With SevenNet-0 (machine-learned potential), we obtain for MoCr2Ge (space group Ama2, orthorhombic) (external pressure of 3 GPa) a volume of 13 Å³ per atom.
With HSE06+D3, we obtain for Xe (space group Fm-3m) a volume of 72 Å³ per atom.
With PET-OMat-S (machine-learned potential), we obtain for NaIn4I5 (space group R-3m) (+1.2% biaxial strain in the (0001) plane) a volume of 42 Å³ per atom.
Calculations on RaIrPtO6 (space group P312, trigonal) with GAM (remark: doubtful) yield a volume of 16 Å³ per atom.
Calculations on Cu2HgSiS2Se2 (space group Fmm2, orthorhombic) with HSE yield a volume of 21 Å³ per atom.
Calculations on TiNb4 (space group I4/m) with PET-MAD-S 1.6 (machine-learned potential) yield a volume of 18 Å³ per atom.
Calculations on MgAgAlSe3 (space group Cm, monoclinic) (-1% [010] uniaxial strain) with r²SCAN yield a volume of 25 Å³ per atom.
Calculations on MgAg2Sn (space group P4/mmm, tetragonal) with r²SCAN yield a volume of 19 Å³ per atom.
Calculations on Ni3GeTe4 (space group I-42m, tetragonal) with HSE yield a volume of 24 Å³ per atom.
Calculations on C6Cl2P2S4 (space group P21/c, monoclinic) with r²SCAN+D3(BJ) yield a volume of 20 Å³ per atom.
Calculations on titanium monocarbide (space group P63/mmc, hexagonal) (external pressure of 4 GPa) with SCAN yield a volume of 11 Å³ per atom. Experiment gives TiC (Fm-3m) at ambient pressure a volume of 10.13 Å³/atom (diffraction).
With MACE-MPA-0 (machine-learned potential), we obtain for TaMoRuCo4Rh (space group Amm2) a volume of 13 Å³ per atom.